DFT results

[r²SCAN] Co₂B (dicobalt boride) (I4/mcm, no. 140): lattice constant a = 4.920 Å, lattice constant c = 4.260 Å, density = 8.289 g/cm³, mean distance to the nearest neighbour = 2.116 Å, shortest distance from Co to its first shell of neighbours = 2.116 Å, longest distance from Co to its first shell of neighbours = 2.702 Å; vs lab value: a = 5.02, c = 4.22 Å (tetragonal CuAl2-type), density = 8100 kg/m³, or 8.1 g/cm³
[GGA-PBEsol] Co5CuTi6 (Cmmm), +2% biaxial strain in the (100) plane: lattice constant a = 4.075 Å, lattice constant b = 12.76 Å, lattice constant c = 6.057 Å, density = 6.808 g/cm³, mean distance to the nearest neighbour = 2.535 Å, shortest distance from Ti to its first shell of neighbours = 2.519 Å
[r²SCAN] V₂Zr₂B₃ (C2/m, no. 12), (010) plane strained biaxially by +2%: lattice constant a = 11.09 Å, lattice constant b = 3.328 Å, lattice constant c = 5.551 Å, density = 5.335 g/cm³, mean distance to the nearest neighbour = 2.198 Å, shortest distance from V to its first shell of neighbours = 2.112 Å
[r²SCAN] ZnPd₃Y₂Si₄ (P4̄m2, no. 115), (001) plane strained biaxially by +1%: lattice constant a = 4.129 Å, lattice constant c = 10.08 Å, density = 6.522 g/cm³, mean distance to the nearest neighbour = 2.562 Å, shortest distance from Y to its first shell of neighbours = 3.130 Å, longest distance from Y to its first shell of neighbours = 3.269 Å
[r²SCAN] ordered Sn₀.₂₅Si₀.₇₅ (Pmmn, no. 59): lattice constant a = 4.029 Å, lattice constant b = 8.074 Å, lattice constant c = 5.747 Å, density = 3.605 g/cm³, mean distance to the nearest neighbour = 2.401 Å
[r²SCAN] WTl₂Br₆ (Fm3̄m, no. 225): lattice constant a = 10.34 Å, density = 6.438 g/cm³, mean distance to the nearest neighbour = 2.770 Å
[r²SCAN] Cd₂Co (Fddd, no. 70): lattice constant a = 5.287 Å, lattice constant b = 8.834 Å, lattice constant c = 18.39 Å, density = 8.779 g/cm³, mean distance to the nearest neighbour = 2.655 Å
[r²SCAN+D3(BJ)] TaSn₂TiSe₃S₅ (Pm, no. 6): lattice constant a = 5.958 Å, lattice constant b = 3.573 Å, lattice constant c = 12.94 Å, density = 5.205 g/cm³, mean distance to the nearest neighbour = 2.506 Å, β of the conventional cell = 90.28 °
[r²SCAN] ordered Zr₀.₅Ti₀.₅Ir₃ (Fm3̄m, no. 225): lattice constant a = 7.821 Å, density = 17.94 g/cm³, mean distance to the nearest neighbour = 2.765 Å, shortest distance from Ir to its first shell of neighbours = 2.765 Å, longest distance from Ir to its first shell of neighbours = 2.765 Å
[HSE] YLa₇O₁₂ (Pm, no. 6), (001) plane strained biaxially by +0.8%: lattice constant a = 6.298 Å, lattice constant b = 3.583 Å, lattice constant c = 13.81 Å, density = 6.678 g/cm³, mean distance to the nearest neighbour = 2.385 Å, shortest distance from La to its first shell of neighbours = 2.336 Å
[r²SCAN] Ta₂Mg₂O₇ (C2/m, no. 12), [100] axis strained uniaxially by -1%: lattice constant a = 6.487 Å, lattice constant b = 8.809 Å, lattice constant c = 5.306 Å, density = 5.834 g/cm³, mean distance to the nearest neighbour = 1.895 Å, shortest distance from Mg to its first shell of neighbours = 2.007 Å
[r²SCAN] RuCrV₆ (Cmmm, no. 65): lattice constant a = 5.921 Å, lattice constant b = 8.401 Å, lattice constant c = 4.158 Å, density = 7.366 g/cm³, mean distance to the nearest neighbour = 2.539 Å, shortest distance from Ru to its first shell of neighbours = 2.569 Å
[HSE] Al4CO4 (Cmc21), -1% biaxial strain in the (001) plane: lattice constant a = 5.676 Å, lattice constant b = 8.466 Å, lattice constant c = 9.173 Å, density = 2.771 g/cm³, mean distance to the nearest neighbour = 1.793 Å, shortest distance from C to its first shell of neighbours = 1.890 Å; vs lab value: Al4CO4 (Cmc21): a = 5.76, b = 8.537, c = 9.121 Å (diffraction, on the paper's own axes)
[r²SCAN] ordered Cd₀.₄Hg₀.₆Se₀.₄Te₀.₂S₀.₄ (Pm, no. 6), at p = 1.5 GPa: lattice constant a = 7.469 Å, lattice constant b = 4.306 Å, lattice constant c = 17.74 Å, density = 6.911 g/cm³, mean distance to the nearest neighbour = 2.590 Å, shortest distance from Te to its first shell of neighbours = 2.770 Å
[GGA-PBEsol] Y₃Ba₇O₂ (Cmmm, no. 65): lattice constant a = 5.437 Å, lattice constant b = 27.97 Å, lattice constant c = 5.576 Å, density = 4.935 g/cm³, mean distance to the nearest neighbour = 2.947 Å
[r²SCAN] Zn₂Hg₃Mg₂Te₇ (R3m, no. 160): lattice constant a = 4.529 Å, lattice constant c = 78.01 Å, density = 6.020 g/cm³, mean distance to the nearest neighbour = 2.751 Å, shortest distance from Zn to its first shell of neighbours = 2.660 Å, longest distance from Zn to its first shell of neighbours = 2.729 Å
[GGA-PBEsol] ZnPdCoO₄ (Imma, no. 74): lattice constant a = 5.755 Å, lattice constant b = 5.813 Å, lattice constant c = 8.700 Å, density = 6.726 g/cm³, mean distance to the nearest neighbour = 1.931 Å
[r²SCAN] RuTa₁₅ (Pm3̄m, no. 221), at p = 2.5 GPa: lattice constant a = 6.549 Å, density = 16.64 g/cm³, mean distance to the nearest neighbour = 2.813 Å, shortest distance from Ru to its first shell of neighbours = 2.790 Å, longest distance from Ru to its first shell of neighbours = 2.790 Å, change in volume = -1.154 %
[r²SCAN] GaNiSc (P6̄2m, no. 189), [11̄00] axis strained uniaxially by -3%: lattice constant a = 6.660 Å, lattice constant c = 3.511 Å, density = 6.278 g/cm³, mean distance to the nearest neighbour = 2.544 Å, shortest distance from Ga to its first shell of neighbours = 2.448 Å, longest distance from Ga to its first shell of neighbours = 3.020 Å
[GGA-PBEsol] TiAl6 (C2/m): lattice constant a = 9.604 Å, lattice constant b = 2.834 Å, lattice constant c = 8.449 Å, density = 3.065 g/cm³, mean distance to the nearest neighbour = 2.756 Å, β of the conventional cell = 98.71 °
[GGA-PBEsol] Pb2Ge5SeTe6 (R3m): lattice constant a = 4.228 Å, lattice constant c = 74.32 Å, density = 7.023 g/cm³, mean distance to the nearest neighbour = 2.912 Å
[HSE] ZnWO₄ (zinc tungstate) (P2/c, no. 13), [001] axis strained uniaxially by +2%: lattice constant a = 4.675 Å, lattice constant b = 5.700 Å, lattice constant c = 5.029 Å, density = 7.764 g/cm³, mean distance to the nearest neighbour = 1.874 Å, shortest distance from O to its first shell of neighbours = 1.786 Å; vs lab value: ZnWO4 (P2/c): a = 4.698, b = 5.722, c = 4.928 Å (powder XRD, on the paper's own axes); unstrained ZnWO4 (sanmartinite, P2/c): density = 7.872 g/cm³ (X-ray density)
[r²SCAN] ordered Ba₀.₅Sr₀.₅HgSb (P3̄m1, no. 164), at p = 6 GPa: lattice constant a = 5.063 Å, lattice constant c = 7.602 Å, density = 8.557 g/cm³, mean distance to the nearest neighbour = 3.097 Å, shortest distance from Hg to its first shell of neighbours = 2.956 Å, longest distance from Hg to its first shell of neighbours = 3.316 Å
[GGA-PBEsol] Cr₃Ti₂Hf₂N₇ (R3m, no. 160), at p = 3 GPa: lattice constant a = 3.048 Å, lattice constant c = 49.13 Å, density = 8.907 g/cm³, mean distance to the nearest neighbour = 2.090 Å, shortest distance from Cr to its first shell of neighbours = 2.044 Å, longest distance from Cr to its first shell of neighbours = 2.092 Å
[r²SCAN] ordered Zr₀.₅Ti₀.₅O₂ (R3̄m, no. 166): lattice constant a = 3.529 Å, lattice constant c = 16.90 Å, density = 5.551 g/cm³, mean distance to the nearest neighbour = 2.098 Å; vs lab value: Zr0.5Ti0.5O2 (orthorhombic, Pbcn): density = 5.15 g/cm³ (theoretical density from unit cell)
[r²SCAN] In₃B₂As₅ (Imm2, no. 44), (100) plane strained biaxially by +3%: lattice constant a = 3.811 Å, lattice constant b = 19.98 Å, lattice constant c = 5.947 Å, density = 5.433 g/cm³, mean distance to the nearest neighbour = 2.308 Å, shortest distance from As to its first shell of neighbours = 2.135 Å
[r²SCAN+rVV10] Al₂In₄N₃Sb₃ (P3m1, no. 156), at p = 1 GPa: lattice constant a = 3.283 Å, lattice constant c = 25.93 Å, density = 6.316 g/cm³, mean distance to the nearest neighbour = 2.313 Å, shortest distance from In to its first shell of neighbours = 2.085 Å, longest distance from In to its first shell of neighbours = 2.258 Å
[r²SCAN+D3(BJ)] PtTi₃S₈ (R3̄m, no. 166), at p = 3 GPa: lattice constant a = 6.706 Å, lattice constant c = 16.94 Å, density = 4.493 g/cm³, mean distance to the nearest neighbour = 2.394 Å, shortest distance from Pt to its first shell of neighbours = 2.395 Å, longest distance from Pt to its first shell of neighbours = 2.395 Å
[r²SCAN] ordered Cd₀.₈₇₅Hg₀.₁₂₅S₀.₈₇₅Se₀.₁₂₅ (R3m, no. 160), [0001] axis strained uniaxially by -1%: lattice constant a = 4.199 Å, lattice constant c = 81.27 Å, density = 5.181 g/cm³, mean distance to the nearest neighbour = 2.552 Å, shortest distance from Se to its first shell of neighbours = 2.636 Å, longest distance from Se to its first shell of neighbours = 2.649 Å
[HSE] LN-type zinc metastannate, [11̄00] axis strained uniaxially by +1.2%: lattice constant a = 5.316 Å, lattice constant c = 13.99 Å, density = 6.808 g/cm³, mean distance to the nearest neighbour = 2.013 Å, shortest distance from Sn to its first shell of neighbours = 2.035 Å, longest distance from Sn to its first shell of neighbours = 2.110 Å; vs lab value: unstrained ZnSnO3 (R3c): a = 5.262, c = 14.003 Å (powder)
[HSE06+D3] C₂H₁₂Ga₂N₂ (P2₁/c, no. 14): lattice constant a = 4.987 Å, lattice constant b = 7.212 Å, lattice constant c = 10.78 Å, density = 1.944 g/cm³, mean distance to the nearest neighbour = 1.229 Å, β of the conventional cell = 116.3 °
[r²SCAN+D3(BJ)] C₁₈H₈N₄O₂ (P2₁/c, no. 14), at p = 4 GPa: lattice constant a = 3.440 Å, lattice constant b = 8.836 Å, lattice constant c = 17.56 Å, density = 1.950 g/cm³, mean distance to the nearest neighbour = 1.188 Å, shortest distance from H to its first shell of neighbours = 1.077 Å; vs lab value: C18H8N4O2 (P21/c): a = 3.893 Å (single crystal, 296 K, single-crystal X-ray diffraction, on the paper's own axes)